First-principles data

Task: estimate the DFT-r2SCAN result for the (010) surface of ZnBi2F8 (space group C2/m) (3.7 Å film).
Answer: conduction band minimum below the vacuum level 3.30 eV

Q: What does optB88-vdW give for a neutral Ta_V center in TaNb₄VC₃ (space group P3m1) (supercell of 36 atoms)?
A: The density of states within about 0.4 eV of the Fermi energy is 0.501 states/eV per atom.

Task: estimate the DFT-HSE06 result for a Ru_Ir center in SrIr₂Ge₂ (space group I4/mmm) (1-in-10 replacement).
Answer: density of states within about 0.4 eV of the Fermi energy 0.219 states/eV per atom

Task: estimate the DFT-HSE06 result for Ca₅Ag₄Zn (101) (space group P4/mmm) (film thickness 7.2 Å).
Answer: work function 3.16 eV

Task: estimate the DFT-HSE06 result for a Rh_Se center in β-InSe (1-in-16 replacement) (remark: doubtful: it includes the strain energy of another functional's geometry).
Answer: energy of substitution 3.34 eV

Task: estimate the MACE-MPA-0 (machine-learned potential) result for a neutral Nᵢ center in Y₈Ge₃SbTe₄ (space group R3̄m) (32-atom cell, μi = μi(pure element)).
Answer: formation energy E_f -0.24 eV

Q: What does HSE03 give for a Hg_In center in orthorhombic perovskite YInO₃ (1-in-8 replacement)?
A: The calculated maximum gap around the Fermi energy is 1.962 eV, the calculated gap between the highest occupied and lowest unoccupied levels is 1.156 eV, the total spin moment ms of the cell is 1 Bohr magnetons and the largest on-site spin moment is 0.270 Bohr magnetons.
When undoped YInO3 (P63cm) is measured, the band gap is 3.8 eV (powder, diffuse reflectance edge).

Task: estimate the DFT-HSE06 result for Nb substituting for Ta in Ta2WMoP4 (space group P-6m2) (1 in 8).
Answer: density of states within about 0.4 eV of the Fermi energy 0.354 states/eV per atom

Task: estimate the SOGGA result for the (100) surface of Mg2InBi (space group Pmmn) (10.5 Å film) (remark: doubtful: the cells may differ in a second way, such as a distortion that only some of them made, so their differences needn't come from the stated change).
Answer: density of states within about 0.2 eV of the Fermi energy 0.426 states/eV per atom

Task: estimate the DFT-r2SCAN result for an As_Ge center (6-fold site) in titanite-type CaGe₂O₅ (space group C2/c) (1-in-8 replacement).
Answer: a-axis lattice constant 6.565 angstrom, unit-cell parameter b 8.847 angstrom, lattice parameter c 6.929 angstrom, average of the 6 shortest interatomic distances from the doping site 1.962 angstrom and per-atom volume change ΔV/V0 1.284 %

Q: What does DFT-r2SCAN give for Ca2Mg3ZnIn (space group P-1)?
A: The density of states within about 0.4 eV of the Fermi energy is 0.484 states/eV per atom and the E_mix (ref. Ca₂Mg₃Zn₂ and Ca₂Mg₃In₂, both C2/m) is 4.378 meV/atom.

Task: estimate the SevenNet-0 (machine-learned potential) result for VIr₃In₂ (space group P4/mmm) (remark: without LO-TO splitting).
Answer: highest Γ-point phonon frequency 270 cm^-1